Calculated properties

compound  space group  case  functional  remark  result  observed
MoSTe  P63mc  N substituting for S, 1 in 8  r2SCAN+D3(BJ)  -  a-axis lattice constant 3.336 Å; cell parameter along the c axis 13.04 Å; mean dopant-site bond length (CN = 3) 1.994 Å; relative change in volume per atom -0.955 %  -
Mg2Cd4Se5Te  P3m1  Be_Mg (next to 3 Se and 1 Te), 1 of 8 replaced  DFT-r2SCAN  -  a-axis lattice constant 4.325 Å; cell parameter along the c axis 21.20 Å; mean dopant-site bond length (CN = 4) 2.407 Å; relative change in volume per atom -1.528 %  -
Ta10Ge7  P-31m  -  DFT-r2SCAN  -  a-axis lattice constant 7.754 Å; cell parameter along the c axis 5.384 Å  -
MAX-phase niobium gallium carbide  -  Li_Ga, 1 of 8 replaced  DFT-r2SCAN  -  a-axis lattice constant 3.137 Å; cell parameter along the c axis 13.63 Å; mean dopant-site bond length (CN = 12) 3.002 Å; relative change in volume per atom 0.435 %  -
BaMn3O6  C2/m  N_O (site 6 of 7), 1 of 24 replaced  DFT-r2SCAN  not the ground state  a-axis lattice constant 20.74 Å; unit-cell edge length b 3.969 Å; cell parameter along the c axis 5.654 Å; mean dopant-site bond length (CN = 4) 1.959 Å; relative change in volume per atom -0.382 %  -
SiSn  Cm  Al_Sn (site 5 of 5), 1 of 15 replaced  DFT-r2SCAN  -  a-axis lattice constant 7.340 Å; unit-cell edge length b 4.240 Å; cell parameter along the c axis 17.44 Å; mean dopant-site bond length (CN = 4) 2.537 Å; relative change in volume per atom -1.152 %  -
D019 MoIr3  -  Sr_Mo, 1 of 6 replaced  DFT-r2SCAN  -  a-axis lattice constant 5.544 Å; cell parameter along the c axis 4.447 Å; mean dopant-site bond length (CN = 12) 2.846 Å; relative change in volume per atom 2.876 %  -
In2Ga2P3As  Amm2  Ti_In, 1 of 8 replaced  DFT-r2SCAN  -  a-axis lattice constant 4.027 Å; unit-cell edge length b 8.001 Å; cell parameter along the c axis 11.59 Å; mean dopant-site bond length (CN = 4) 2.465 Å; relative change in volume per atom -0.771 %  -
Ag2Zn3Al2  C2/m  Cd_Al, 1 of 8 replaced  DFT-r2SCAN  -  a-axis lattice constant 8.694 Å; unit-cell edge length b 3.869 Å; cell parameter along the c axis 6.600 Å; mean dopant-site bond length (CN = 12) 2.893 Å; relative change in volume per atom 0.723 %  -
Ta5Mo  P4/mmm  -  DFT-r2SCAN  -  a-axis lattice constant 3.263 Å; cell parameter along the c axis 9.905 Å; ρ_calc 15.76 g/cc; avg. NN distance r_NN 2.814 Å; min. internuclear distance 2.787 Å  -
ZrIrGa2  Cmcm  -  DFT-r2SCAN  -  a-axis lattice constant 4.230 Å; unit-cell edge length b 9.725 Å; cell parameter along the c axis 6.462 Å  -
VTiCN  R3m  -  DFT-r2SCAN  -  a-axis lattice constant 2.967 Å; cell parameter along the c axis 29.06 Å  -
In3Al2PAs4  Imm2  -  DFT-HSE06  -  a-axis lattice constant 4.158 Å; unit-cell edge length b 4.169 Å; cell parameter along the c axis 29.46 Å; ρ_calc 4.742 g/cc; avg. NN distance r_NN 2.518 Å; min. internuclear distance 2.425 Å  -
MnI2O6  P21  N substituting for O (site 6 of 6), 4.17% N  DFT-r2SCAN  not the ground state  a-axis lattice constant 5.565 Å; unit-cell edge length b 5.059 Å; cell parameter along the c axis 9.611 Å; average distance from the dopant site to its nearest neighbor 1.881 Å; relative change in volume per atom -1.288 %  -
NbAu2  Cmcm  -  DFT-r2SCAN  -  a-axis lattice constant 8.587 Å; unit-cell edge length b 5.031 Å; cell parameter along the c axis 4.820 Å  -
alpha-titanium aluminium carbide 312  -  -  DFT-r2SCAN  -  a-axis lattice constant 3.069 Å; cell parameter along the c axis 18.64 Å  a = 3.07, c = 18.58 Å (polycrystal)
sodium triniobate (NaNb3O8)  Pmmn  Hf_Nb (4-fold site), 1 of 12 replaced  DFT-HSE06  -  a-axis lattice constant 3.789 Å; unit-cell edge length b 8.749 Å; cell parameter along the c axis 10.39 Å; mean dopant-site bond length (CN = 4) 1.996 Å; relative change in volume per atom 0.636 %  -
Ni2Ag2In5Bi  P3m1  Ga_In (6-fold site), 1 of 15 replaced  DFT-r2SCAN  -  a-axis lattice constant 4.501 Å; cell parameter along the c axis 11.93 Å; mean dopant-site bond length (CN = 6) 2.615 Å; relative change in volume per atom -1.050 %  -
In4GaBAs6  P1  -  DFT-r2SCAN  -  a-axis lattice constant 4.094 Å; unit-cell edge length b 8.175 Å; cell parameter along the c axis 9.343 Å  -
Sc4S  R-3m  Se substituting for S, 1 in 7  DFT-r2SCAN  -  a-axis lattice constant 3.444 Å; cell parameter along the c axis 33.61 Å; mean dopant-site bond length (CN = 6) 2.630 Å; relative change in volume per atom 0.778 %  -
A15 Ta3Au  -  Ti_Au, 1 of 8 replaced  DFT-r2SCAN  -  a-axis lattice constant 5.213 Å; mean dopant-site bond length (CN = 12) 2.861 Å; relative change in volume per atom 0.189 %  -
MnCo2Al  Fm-3m  Ni_Co, doped with 12.5% nickel  DFT-PBEsol  -  a-axis lattice constant 5.639 Å; mean dopant-site bond length (CN = 8) 2.456 Å; relative change in volume per atom 0.776 %  -
Sc6TaO12  R-3  -  DFT-r2SCAN  -  a-axis lattice constant 9.285 Å; cell parameter along the c axis 8.726 Å; ρ_calc 4.914 g/cc; avg. NN distance r_NN 2.022 Å; min. internuclear distance 1.983 Å  -
Mo4S4SeTe3  Cm  -  r2SCAN+D3(BJ)  -  a-axis lattice constant 27.17 Å; unit-cell edge length b 3.316 Å; cell parameter along the c axis 5.707 Å  -
Sn2AsTe  R3m  -  DFT-r2SCAN  -  a-axis lattice constant 4.133 Å; cell parameter along the c axis 23.42 Å; ρ_calc 6.327 g/cc; avg. NN distance r_NN 2.879 Å; min. internuclear distance 2.782 Å  -
BiInSe3  Pnma  -  DFT-HSE06  -  a-axis lattice constant 9.888 Å; unit-cell edge length b 4.110 Å; cell parameter along the c axis 14.05 Å; ρ_calc 6.524 g/cc; avg. NN distance r_NN 2.682 Å; min. internuclear distance 2.668 Å  -
Ca2ZnTeO6  R3  In substituting for Ca (site 1 of 2), 1 in 6  DFT-PBEsol  -  a-axis lattice constant 5.522 Å; cell parameter along the c axis 13.91 Å; mean dopant-site bond length (CN = 6) 2.224 Å; relative change in volume per atom 2.498 %  -
InSbSe3  Pnma  -  DFT-PBEsol  -  a-axis lattice constant 9.740 Å; unit-cell edge length b 4.011 Å; cell parameter along the c axis 13.55 Å; ρ_calc 5.939 g/cc; avg. NN distance r_NN 2.677 Å; min. internuclear distance 2.663 Å  a = 9.43 Å (on the paper's own axes); InSbSe3 (α, orthorhombic): density 6.07 g/cm³
Li2CuSn2  I4_1/amd  -  DFT-r2SCAN  -  a-axis lattice constant 4.421 Å; cell parameter along the c axis 19.27 Å; ρ_calc 5.551 g/cc; avg. NN distance r_NN 2.635 Å; min. internuclear distance 2.624 Å  a = 4.426, c = 19.409 Å (single crystal, single-crystal X-ray diffraction)
scandium orthoaluminate perovskite  Pnma  P_Al, 1 of 8 replaced  DFT-HSE06  -  a-axis lattice constant 5.279 Å; unit-cell edge length b 7.299 Å; cell parameter along the c axis 4.953 Å; mean dopant-site bond length (CN = 6) 2.064 Å; relative change in volume per atom 3.188 %  -
LaPd2Al4Si  P4/nmm  Cu_Si, 1 of 4 replaced  DFT-r2SCAN  -  a-axis lattice constant 5.981 Å; cell parameter along the c axis 8.265 Å; mean dopant-site bond length (CN = 5) 2.555 Å; relative change in volume per atom -0.125 %  -
ScAl5N6  P3m1  -  DFT-HSE06  -  a-axis lattice constant 3.163 Å; cell parameter along the c axis 15.23 Å  -